Li2Ca2BN3 (P6_3/mmc)
functional: r2SCAN
computed band gap: 2.41 eV

CsInH4 (P4/mmm)
functional: r2SCAN
enthalpy of formation: -0.06 eV atom⁻¹

NaCu2InI6 (C2/m)
functional: HSE06
computed minimum direct band gap: 0.84 eV

orpiment (As2S3) (P21/c)
functional: r2SCAN+rVV10
enthalpy of formation: -0.17 eV atom⁻¹
observed: formation enthalpy = -91.61 kJ/mol (298 K, fluorine bomb calorimetry)

Li2ZnSn (Fm-3m)
functional: r2SCAN
enthalpy of formation: -0.26 eV atom⁻¹

PtPb2 (I4/mmm)
functional: r2SCAN
V/N: 25.5 Å3/atom

ZnMnFeF6 (P4_2nm)
functional: r2SCAN+U
V/N: 12.3 Å3/atom

Au4Al (Im-3m)
functional: r2SCAN
magnetization M: 0.00 μB/atom

ε-FeSi
functional: r2SCAN
remark: the magnetic order is undecided
magnetization M: 0.00 μB/atom
observed: FeSi (phase not stated): saturation moment per atom = 0.1 μB (5 K, disordered alloy, per Fe atom, magnetisation measurements)

Se6Br2Cl2 (P-1)
functional: r2SCAN+rVV10
magnetization M: 0.00 μB/atom

Tl2PuBr6 (P-31m)
functional: r2SCAN+rVV10
remark: the magnetic order is undecided
maximum atomic magnetic moment μ_max: 4.05 μ_B
magnetisation μ0M: 0.00 T
FM stabilisation energy against the most favourable competing order: -1 meV per magnetic atom

AgBi3O4Br2 (Amm2)
functional: r2SCANh
magnetization M: 0.00 μB/atom

ZrOs2B (Pm-3m)
functional: r2SCAN
enthalpy of formation: 0.15 eV atom⁻¹

Ba3FeTa2O9 (P-3m1)
functional: r2SCAN+U
V/N: 13.9 Å3/atom

Cu4TiS4 (I-42m)
functional: r2SCAN
reaction energy for loss of solid sulfur: 0.90 eV per S atom
relative mass loss Δm/m0 for the first S removal step: 14.9 %

Cu3Au-type NaPb3
functional: PBE
theoretical density: 8.82 g/cc
decomposition energy ΔEd (compound minus competing phases): -17 meV per atom
cohesive energy: 2.59 eV atom⁻¹
electronic DOS g(EF): 0.57 per eV per atom

CsHgInF6 (Pmmm)
functional: r2SCAN+rVV10
theoretical density: 4.99 g/cc
decomposition energy ΔEd (compound minus competing phases): 82 meV per atom
cohesive energy: 3.52 eV atom⁻¹

BaMnSi2O6 (Pmn21)
functional: r2SCAN+U
V/N: 15.2 Å3/atom

CsBaBi (P63/mmc)
functional: HSE06
computed minimum direct band gap: 0.93 eV

NaCuFe2S4 (Cm)
functional: r2SCAN
enthalpy of formation: -0.69 eV atom⁻¹

MoRuGe (F-43m)
functional: PBE
V/N: 17.0 Å3/atom

K3LuBr6 (R3)
functional: r2SCAN0
computed minimum direct band gap: 6.85 eV
theoretical density: 3.43 g/cc
decomposition energy ΔEd (compound minus competing phases): -4 meV per atom

Gd5O4(SeO3)2Br3 (C2/m)
functional: r2SCAN+rVV10
theoretical density: 6.60 g/cc
decomposition energy ΔEd (compound minus competing phases): 0 meV per atom
cohesive energy: 5.73 eV atom⁻¹

KFeO2 (I-42d)
functional: r2SCAN+U
enthalpy of formation: -1.80 eV atom⁻¹
observed: KFeO2 (Pbca): formation enthalpy = -691 kJ/mol (298 K, thermochemical tables)

K3Ni2Cl2F5 (I4/mmm)
functional: r2SCAN
V/N: 16.2 Å3/atom

Cd2Zn2TlAs3 (P6_3/mmc)
functional: r2SCAN+rVV10
magnetization M: 0.00 μB/atom

RbKPd2F6 (P4/mmm)
functional: r2SCAN linear response, Monte Carlo
AFM transition temperature T_N from linear-response Jij: 799 K

CaCd(SeO3)2 (R-3)
functional: r2SCAN
enthalpy of formation: -1.44 eV atom⁻¹

PbB26O40 (C2)
functional: HSE06
magnetization M: 0.00 μB/atom

Fe2O(SO4)F2 (Ima2)
functional: PBE
enthalpy of formation: -1.48 eV atom⁻¹

RbPbVO4 (P21/m)
functional: r2SCAN
magnetization M: 0.00 μB/atom

Eu3Al2P4 (C2/c)
functional: r2SCAN+rVV10
theoretical density: 5.04 g/cc
cohesive energy: 4.42 eV atom⁻¹
electronic DOS g(EF): 0.09 per eV per atom
observed: Eu3Al2P4 (phase not stated): density = 4.858 g/cm³ (single crystal, 200 K, X-ray density, X-ray diffraction)